Simulation summary

Formula; Space group; Theory; Result; experiment
BaMgSnS4; No. 82; DFT-PBE; net moment 0.00 μB/atom; -
Cu3Au-type TiIr3; -; DFT-r2SCAN; volume 14.3 Å³/atom; volume = 14.21 Å³/atom (diffraction)
LiMnPtSn; No. 216; DFT-PBE; energy of formation -0.44 eV/atom; -
Na2(N3)F; No. 12; DFT-r2SCAN; "density 2.28 g/cm³; energy above competing phases 13 meV/atom; cohesive energy 3.96 eV/atom"; -